Computed values

Task: estimate the AM05 result for monoclinic MnGeO3 (#15) (remark: not the ground state).
Answer: largest atomic spin magnetic moment 4.460 μ_B
In experiments on MnGeO3 (C2/c), the ordered moment is 4.29 μB (for Mn, 4 K, neutron powder diffraction).

Q: What does DFT-PBEsol give for orthorhombic TlMnCl3(010) surface (#62) (5.6 Å film)?
A: The largest atomic spin magnetic moment is 4.214 μ_B.